Computed values

In experiments on Zn(OH)2 (P212121), the volume is 10.72 Å³/atom (298 K, diffraction). Calculations on wülfingite (zinc hydroxide) with GGA-PBE yield a volume of 10.8 Å³ per atom.

Calculations on RbNa2FeO2 in I4/mmm with r²SCAN yield a computed band gap of 1.92 eV.

With r2SCAN+D4, we obtain for S2O3F4 in P-1 a density of 2.45 g/cm³ and an energy above competing phases of 93 meV/atom.

With r²SCAN, we obtain for Mn6CoAl3 in R-3m a density of 5.68 g/cm³, a cohesive energy of 3.68 eV/atom and a states at Fermi level of 0.57 per eV per atom.

Calculations on Li3SbS4 in Pmn21 with HSE yield a computed band gap of 3.36 eV.

Calculations on tetragonal LiFeAs (lithium iron arsenide) in P4/nmm with r²SCAN yield a density of 4.84 g/cm³ and a cohesive energy of 3.53 eV/atom.

Calculations on rhombohedral MgN₂Ti in R-3m with HSE yield a computed least direct gap of 2.55 eV.

Calculations on monoclinic ClI₃Pt in Pc with r2SCAN+rVV10 yield a formation energy of -0.26 eV per atom.

Calculations on triclinic BGa₂H₁₂Li₃ in P1 with r²SCAN yield a density of 1.61 g/cm³, an energy above competing phases of 21 meV/atom and a cohesive energy of 2.69 eV/atom.

Calculations on orthorhombic NaO₄SnV in Imma with r²SCAN yield a largest atomic moment of 1.53 μB, a magnetisation of 0.00 T and a lead of parallel spins over the best other order of -12 meV per magnetic atom.

With HSE, we obtain for hexagonal cesium tetrafluoroaluminate in P-62m a net magnetic moment of 0.00 μB per atom.

With r²SCAN, we obtain for tetragonal As₂BaMnZn in I-4m2 a density of 5.82 g/cm³, an energy above competing phases of 16 meV/atom and a cohesive energy of 3.40 eV/atom.

Measurements on CsCrCl3 (P63mc) find a volume of 28.38 Å³/atom (diffraction). With r²SCAN, we obtain for monoclinic CsCrCl₃ (cesium chromium trichloride) in C2/c a volume of 28.5 Å³ per atom.

Calculations on Lu3TaO7 in R3m with r2SCANh yield a volume of 15.6 Å³ per atom.

With r2SCAN+rVV10, we obtain for rhombohedral RbCaCl₃ (rubidium calcium chloride) in R-3 a volume of 32.2 Å³ per atom.

With r²SCAN, we obtain for rhombohedral F₃OPa in R-3c a volume of 12.7 Å³ per atom.